Formula  Symmetry  Theory  Result  experiment
Na2O2  Immm  r2SCAN+rVV10  volume 12.7 Å³ per atom  Na2O2 (P-62m): volume 12.40 Å³/atom (diffraction)
TiWCo2Ge2  I-42d  HSE06  calculated least direct gap 1.73 eV  -
PbFCl-type EuBrF  P4/nmm  r2SCAN+U, with Eu²⁺ and U = 5 eV  position of the lowest empty 4f level by r2SCAN+U 12.5 eV; position of the highest filled 4f level by r2SCAN+U 1.8 eV  -
γ-bromoform (CHBr3)  -  r2SCAN+rVV10  volume 23.1 Å³ per atom  -
cubic YbF2  -  PBE  net moment 0.00 μB per atom  -
NaAcS2  R-3m  HSE06  energy of formation -2.01 eV per atom  -
SnBr2  Pnma  r2SCAN+rVV10  volume 33.0 Å³ per atom  -
Ti3Ir  Pm-3m  PBE  net moment 0.00 μB per atom  -